First-principles data

According to r2SCAN+rVV10 with HSE06 band edges, WSSe on MgPSe3 (remark: this method failed a lab check: barrier for holes) has a hole barrier from the lower sheet into the upper of -1.37 eV.
At the r2SCAN+rVV10 level, cubic Ge (110) with a cubic CsF (100) overlayer, lattice match 3 shows a work of separation of 0.187 J/m², a shortest distance across of 3.36 Å and an interface dipole of -0.301 eV.
At the r²SCAN level, the (10-10) face of Hf<sub>2</sub>GaC [P6<sub>3</sub>/mmc, no. 194] shows a surface energy of 1.96 J/m2.
At the r2SCAN+rVV10 with HSE06 band edges level, an orthorhombic RuP<sub>2</sub> (010)/trigonal Mg<sub>4</sub>Ta<sub>2</sub>O<sub>9</sub> (0001) heterostructure shows a valence offset (film less substrate) of 0.377 eV and a conduction offset (film less substrate) of -4.46 eV.
According to r²SCAN, BaMg<sub>5</sub>Tl<sub>2</sub> [Immm, no. 71] has a net magnetic moment of 0.00 μB/atom.
At the r²SCAN level, γ-YDS [P2<sub>1</sub>/c, no. 14] shows a volume of 12.9 Å³/atom. Experiment gives Y2Si2O7 (C2/m) a volume of 12.92 Å³/atom (280 K, diffraction).
At the r2SCAN+rVV10 with HSE06 band edges level, a rhombohedral MoS<sub>2</sub> (0001)/cubic KMgF<sub>3</sub> (100) heterostructure shows a valence offset (film less substrate) of 3.39 eV and a conduction offset (film less substrate) of -5.00 eV.
According to r2SCAN+rVV10, SiO<sub>2</sub> (001) (P4<sub>1</sub>2<sub>1</sub>2) with an orthorhombic GdAlO<sub>3</sub> (100) overlayer has a shortest distance across of 1.60 Å.
According to r2SCAN+rVV10, P63/mmc C(0001) on Pbcm CaNb2O4(011) (remark: this method failed a lab check: work of separation) has a work of separation of 0.986 J/m².
At the r2SCAN+rVV10 level, InTaO<sub>4</sub> (010) covered by Mo (110) (remark: this method failed a lab check: a work of adhesion's change between two substrates) shows a work of separation of 2.28 J/m², a work of adhesion (at most twice the metal's surface energy) of 2.28 J/m² and a contact angle of 109 degrees.
At the r2SCAN+rVV10 with HSE06 band edges level, a tetragonal SnO<sub>2</sub> (100)/orthorhombic Ca<sub>3</sub>SiO (100) heterostructure, lattice match 4 shows a valence offset (film less substrate) of -3.15 eV and a conduction offset (film less substrate) of -0.855 eV.
According to an optimally tuned hybrid (PBE-based, with a spin-orbit correction), lanthanum zirconate pyrochlore has a calculated excess of the least direct gap over the band gap, by the optimally tuned hybrid of 0.00 eV.
At the r2SCAN+rVV10 level, the PtSe<sub>2</sub>/WSSe vdW heterojunction shows a binding energy of 16.2 meV/Å², a spacing of 3.50 Å and an interface dipole of 0.108 eV.
According to r2SCAN+rVV10, trigonal SiO<sub>2</sub> (10-11) with a cubic CdO (100) overlayer, lattice match 2 has a work of separation of 1.59 J/m², a shortest distance across of 1.64 Å and an interface dipole of -2.29 eV.
According to r2SCAN+rVV10, orthorhombic Sb<sub>2</sub>S<sub>3</sub> (100) with a tetragonal NdOBr (001) overlayer has a work of separation of 0.173 J/m², a shortest distance across of 3.38 Å and an interface dipole of -0.0567 eV.
At the r2SCAN+rVV10 level, hexagonal CdSe (0001)A with a cubic ZnTe (111)B overlayer shows a work of separation of 1.12 J/m², a shortest distance across of 2.50 Å and an interface dipole of 0.709 eV.